According to PBEsol+D3(BJ), BaKP (F$\bar{4}$3m, #216) (remark: without LO-TO splitting) has a highest-frequency Γ mode without LO–TO splitting of 194 cm⁻¹. At the HSE06+D3 level, GaS (R-3m) (+2.25% shear strain between [11-20] and [0001]) (remark: without LO-TO splitting) shows a highest-frequency Γ mode without LO–TO splitting of 369 cm⁻¹. As measured, GaS (3R rhombohedral R-3m) has a highest zone-centre phonon of 362 cm⁻¹ (film, Raman). According to B3LYP+SOC, HgLi$_{2}$SiS$_{2}$Se$_{2}$ (C2, #5) (remark: without LO-TO splitting) has a highest-frequency Γ mode without LO–TO splitting of 499 cm⁻¹. At the MACE-MPA-0 (machine-learned potential) level, CoRhTa (P6$_{3}$/mmc, #194) ((0001) in-plane biaxial strain of +1.5%) (remark: without LO-TO splitting) shows a highest-frequency Γ mode without LO–TO splitting of 230 cm⁻¹. According to DFT (r2SCAN), Hf$_{2}$Na$_{2}$O$_{5}$ (C2/m, #12) (+1.5% uniaxial strain parallel to [100]) (remark: without LO-TO splitting) has a highest-frequency Γ mode without LO–TO splitting of 810 cm⁻¹. At the rVV10 level, ZnPbS$_{2}$ (Pmn2$_{1}$, #31) (under 1 GPa) (remark: without LO-TO splitting) shows a highest-frequency Γ mode without LO–TO splitting of 330 cm⁻¹. According to hybrid DFT (HSE06), Cu$_{3}$AuNi$_{2}$ (P4/mmm, #123) (remark: without LO-TO splitting) has a highest-frequency Γ mode without LO–TO splitting of 251 cm⁻¹. At the DFT (PBEsol) level, FeB-type TiSi (remark: without LO-TO splitting) shows a highest-frequency Γ mode without LO–TO splitting of 465 cm⁻¹. At the DFT (PBEsol) level, TiYC (P4/nmm, #129) (using the YTiO cell parameters) (remark: without LO-TO splitting) shows a highest-frequency Γ mode without LO–TO splitting of 728 cm⁻¹. At the DFT (r2SCAN) level, AuRhWV (Pmmm, #47) (remark: without LO-TO splitting) shows a highest-frequency Γ mode without LO–TO splitting of 234 cm⁻¹. According to DFT (PBEsol), VMo$_{2}$NbSi$_{4}$ (Pmm2, #25) (remark: without LO-TO splitting) has a highest-frequency Γ mode without LO–TO splitting of 437 cm⁻¹. At the MACE-MPA-0 (machine-learned potential) level, Li5Pt (P-62m) (remark: without LO-TO splitting) shows a highest-frequency Γ mode without LO–TO splitting of 398 cm⁻¹. According to r2SCAN+D3(BJ)-ATM, TiAgNaRb$_{2}$Se$_{4}$ (C222, #21) (under 4 GPa) (remark: without LO-TO splitting) has a highest-frequency Γ mode without LO–TO splitting of 358 cm⁻¹. According to DFT (r2SCAN), Mo$_{2}$SrSi$_{2}$C (P4/mmm, #123) (shear strain of +1.2% between the [100] and [001] directions) (remark: without LO-TO splitting) has a highest-frequency Γ mode without LO–TO splitting of 541 cm⁻¹. According to DFT (PBEsol), CV2 (P-3m1) (-2.4% uniaxial strain along [11-20]) (remark: without LO-TO splitting) has a highest-frequency Γ mode without LO–TO splitting of 728 cm⁻¹. According to DFT (PBEsol), Al$_{2}$In (C2/m, #12) (remark: without LO-TO splitting) has a highest-frequency Γ mode without LO–TO splitting of 270 cm⁻¹.